Simulation summary

When C24H16S2 (P21/c) (under 2 GPa) is calculated with HSE06+D3, the computed bandgap energy is 2.3 eV.

When Ti4C2PSe (P-6m2) is calculated with BEEF-vdW, the E_form is -1.0 eV/atom.

When Au3Ni2La2 (C2/m) is calculated with GGA-PBEsol, the computed bandgap energy is 0.0 eV.

When Sn3Nb2S10 (C2/m) (shear strain of +3% between the [010] and [100] directions) is calculated with PBE0 (remark: doubtful: the cells may differ in a second way, such as a distortion that only some of them made, so their differences needn't come from the stated change), the computed bandgap energy is 1.4 eV.

We ran HLE17 on RhCsS2 (R-3m) and found that its hole effective mass (harmonic mean over directions) is 1.278 m₀.

We ran GGA-PBEsol on Ni2Ir2Ge3Si (Pm) (+3% biaxial (010) strain at constant perpendicular cell length) and found that its mean density of states in a window of roughly ±0.2 eV centred on E_F is 0.330 states/eV per atom, its ΔE vs. the undeformed cell is 29.58 meV atom⁻¹ and its half-trace of the in-plane stress tensor (compression negative) is 10.46 GPa.

When AlRhCo (P3m1) is calculated with GGA-PBEsol, the average volume per atom is 13 A^3/atom.

When alpha-quartz germanium dioxide (P3121) (uniaxial [1-100] strain of +1.5%, laterally clamped) is calculated with rigid-ion Morse (force field), the ΔE vs. the undeformed cell is 0.619 meV atom⁻¹ and the longitudinal stress in uniaxial tension (+) or compression (−) is 0.819 GPa.

We ran CHGNet 0.3.0 (machine-learned potential) on Ga5Ru2Sr (Immm) (shear strain of +1.5% between the [010] and [100] directions) (remark: doubtful: it relaxed to a cell whose proportions differ from the given one's by over 8%) and found that its ΔE vs. the undeformed cell is 0.086 meV atom⁻¹ and its shear stress τ is 0.120 GPa.

When InWSr2O6 (Fm-3m) is calculated with HLE17 (remark: doubtful: the average over energy may be far from the value at the Fermi level itself, and can even change the other way), the mean density of states in a window of roughly ±0.2 eV centred on E_F is 0.842 states/eV per atom.

We ran HSE on Sc5Hf3O8 (R-3m) and found that its average volume per atom is 11 A^3/atom.

When Zn3Hg3SSe5 (P3m1) ((0001)-plane biaxial strain: +3.6%) is calculated with GGA-PBEsol, the average volume per atom is 26 A^3/atom.

When Nb3CaBa2O9 (P-3m1) is calculated with GGA-PBEsol, the mean density of states in a window of roughly ±0.4 eV centred on E_F is 0.239 states/eV per atom.

We ran GGA-PBEsol on Co2Cu3 (R-3m) and found that its average volume per atom is 11 A^3/atom.

We ran r2SCAN+D3(BJ) on Li4PbP2 (Cmmm) and found that its density is 4.043 g/cm^3, its a is 4.806 Å, its b-axis length is 10.63 Å, its unit-cell edge length c is 4.773 Å and its avg. NN distance at the Pb site (16 neighbors) is 3.264 Å.

When tungsten carbide (P4/nmm) ((100)-plane biaxial strain: +2.25%) is calculated with r²SCAN, the unit-cell edge length c is 4.660 Å, the density is 15.06 g/cm^3, the mean nearest-neighbour (NN) spacing is 2.178 Å, the shortest W–neighbor distance in the first coordination shell is 2.178 Å, the maximum first-shell bond length around tungsten is 2.369 Å and the strain perpendicular to the (100) plane is -1.500 %. In experiments on unstrained WC (P-6m2), the density is 15.8 g/cm³ (ceramic, sintered).

We ran r²SCAN on Al3Ga5Se7S (P3m1) (under 2 GPa) and found that its electron effective mass is 0.59 m₀.

We ran r2SCAN+D3(BJ) on H3PO4 (Cm) (at 4 GPa) (remark: doubtful) and found that its hole effective mass (harmonic mean over directions) is 2.467 m₀.

When ordered LaGe0.25Si0.75 (Pmm2) ((001)-plane biaxial strain: -1.5%) is calculated with HSE, the mean density of states in a window of roughly ±0.2 eV centred on E_F is 0.689 states/eV per atom, the ΔE vs. the undeformed cell is 5.960 meV atom⁻¹ and the half-trace of the in-plane stress tensor (compression negative) is -2.448 GPa.

When Hg3STe2 (P3m1) is calculated with GAM, the B_0 is 29 GPa.

When Ba4AlInSn2Bi2 (Pm) is calculated with GGA-PBEsol, the average volume per atom is 37 A^3/atom.

We ran GGA-PBEsol on PtSr2O4 (Cmmm) and found that its electron effective mass is 1.61 m₀.

When RTP (TiRbPO5) (under 5 GPa) is calculated with GGA-PBEsol, the a is 12.72 Å, the b-axis length is 6.389 Å, the unit-cell edge length c is 10.40 Å, the density is 3.841 g/cm^3, the mean nearest-neighbour (NN) spacing is 1.747 Å and the shortest P–neighbor distance in the first coordination shell is 1.528 Å. In the lab, TiRbPO5 (KTP type, Pna21) at ambient pressure shows a density of 3.64 g/cm³. In the lab, TiRbPO5 (Pna21) shows a = 12.963, b = 6.503, c = 10.562 Å (293 K, diffraction, on the paper's own axes).

When NiCo3 (P63/mmc) (under 8 GPa) is calculated with MS0, the magnetization M is 1.4 μ_B/atom.